With PET-MAD-S 1.6 (machine-learned potential), we obtain for WV₃P₄ (space group P3̄m1, No. 164) an incompressibility of 188 GPa. With PBE, we obtain for tetragonal WO₃ (space group P4/ncc, No. 130) (ε_biax = -1.5% in the (100) plane) (remark: doubtful) a conduction-band effective mass of 0.27 m0. In the lab, unstrained WO3 (P21/c) shows an electron mass of 0.9 m_e (298 K, approximate value). With PBEsol, we obtain for ordered AuCl₀.₈Br₀.₂ (space group I4/mmm, No. 139) a volumetric mass density of 9.033 g/cm^3, an average nearest-neighbor distance of 2.433 Å, a lattice constant a of 4.248 Å, a c of 24.58 Å and an Au-site bond length averaged over the 6 nearest neighbours of 2.823 Å. With HSE06@PBE, we obtain for PbZnS2 (space group P3m1) (on the lattice of HgZnS2) a calculated bandgap energy of 0.95 eV. With PBE, we obtain for Cs₂PtC₂ (space group P3̄m1, No. 164) a cell volume per atom of 30.2 Å³ per atom. Experimentally, Cs2PtC2 (P-3m1) has a volume of 28.71 Å³/atom (diffraction). Calculations on Fe4Co3Ni (space group I4/mmm) (+2.4% biaxial strain in the (100) plane) with r2SCAN yield a cell volume per atom of 11.8 Å³ per atom. With r2SCAN+rVV10, we obtain for Ge₃S₂Se₂Te₂ (space group C2/m, No. 12) an electronic DOS in a window of about ±0.2 eV centered on the Fermi energy of 0.418 states/eV per atom. With optB88-vdW, we obtain for ordered WSe₁.₅Te₀.₅ (space group Imm2, No. 44) (remark: doubtful) a hole effective mass (harmonic mean over directions) of 0.937 m0.